Calculated properties

| Compound | Space group | Case | Theory | Remark | Volume [Å³ per atom] | observed |
|---|---|---|---|---|---|---|
| alpha-PbF2 | Pnma | +2.4% biaxial strain in the (001) plane | PET-OMAD-S (machine-learned potential) | - | 16.2 | unstrained PbF2 (Pnma): volume 16.01 Å³/atom (diffraction) |
| Fe2Co3Pt3 | P-4m2 | +1.2% uniaxial strain along [001] | GGA-PBE | - | 13.2 | - |
| CoNi2Si6 | P-3m1 | -4.5% biaxial strain in the (0001) plane | GGA-PBEsol | - | 12.0 | - |
| ordered Hf0.25Zr0.75Si | Pmma | - | LDA | - | 17.1 | - |
| ordered PbS0.5Se0.5 | P4/mmm | -1.2% biaxial strain in the (110) plane | LDA | - | 25.7 | - |
| CaSO4 | F-43m | - | GGA-PBEsol | - | 25.3 | CaSO4 (Cmcm): volume 12.63 Å³/atom (diffraction) |
| ordered InP0.5As0.5 | P-4m2 | - | PET-OMat-S (machine-learned potential) | - | 28.0 | - |
| RbPt2S3 | R-3m | - | GGA-PBEsol | - | 24.0 | - |
| W2MoO9 | Cmmm | - | RPBE | - | 15.5 | - |
| Fe14CoNi | Cmmm | -1% biaxial strain in the (001) plane | MACE-MPA-0 (machine-learned potential) | - | 11.7 | - |
| HfSnO4 | P21/m | P21/m order with 40% unlike pairs | LDA | - | 11.1 | - |
| SrMn2As2 | P-3m1 | -2% biaxial strain in the (0001) plane | GGA-PBEsol | not the ground state | 19.2 | - |
| ordered CsIn0.5Al0.5H3 | Fm-3m | - | GGA-PBEsol | - | 16.0 | - |
| ordered PdGe0.5Si0.5 | P4mm | - | MS2 | - | 14.7 | - |
| InPS2 | P-6m2 | - | PET-MAD-S 1.6 (machine-learned potential) | - | 20.4 | - |
| rocksalt magnesium sulfide | Fm-3m | at 2.5 GPa | PET-OMAD-S (machine-learned potential) | - | 16.8 | MgS (Fm-3m) at ambient pressure: volume 17.61 Å³/atom (diffraction) |
| WCo | Pm-3m | - | r²SCAN | - | 13.5 | - |
| Li3VO4 | Pnma | -1.5% uniaxial strain along [001] | PET-OMAD-S+D3(BJ) (machine-learned potential) | - | 10.2 | unstrained Li3VO4 (Pmn21): volume 10.65 Å³/atom (diffraction) |
| ordered Si0.5Ge0.5O2 | P-421m | - | MACE-MPA-0 (machine-learned potential) | - | 8.9 | - |
| GaBAsSb | P3m1 | - | LDA | - | 19.1 | - |
| ordered WNbSe1.5Te2.5 | P3m1 | - | rev-vdW-DF2 | - | 24.2 | - |
| ordered BaZr0.5Hf0.5O3 | P4/mmm | - | GGA-PBEsol | - | 14.5 | - |
| CoCrO4 (cobalt chromate) | Pnma | - | GGA-PBEsol | doubtful: the cells may be in different spin or electronic states, so their differences needn't come from the stated change | 10.3 | CoCrO4 (Cmcm): volume 11.92 Å³/atom (diffraction) |
| PtNiGeSi | Pmn21 | +3% uniaxial strain along [010] | LDA | - | 13.9 | - |
| HgY | Pm-3m | - | WC | - | 24.7 | volume 24.96 Å³/atom (diffraction) |
| rocksalt magnesium oxide | - | - | rVV10 | - | 9.6 | volume 9.34 Å³/atom (296 K, diffraction) |
| Ti (titanium) | P6/mmm | -0.5% uniaxial strain along [11-20] | PET-OMAD-S (machine-learned potential) | - | 16.4 | unstrained Ti (P63/mmc): volume 17.66 Å³/atom (diffraction) |
| AuAg4 | R-3m | - | EAM (force field) | - | 17.0 | - |
| FeCoPtNi | Pmmm | -0.8% uniaxial strain along [001] | GGA-PBEsol | - | 11.9 | - |
| KSbF6 (potassium hexafluoroantimonate) | P42/mcm | at 2.5 GPa | GGA-PBEsol | - | 15.4 | - |
| ZnSiN2 (zinc silicon nitride) | R3m | - | PBE+D3 | - | 10.6 | - |
| PNbS4 | I-4 | - | GGA-PBEsol | - | 24.4 | - |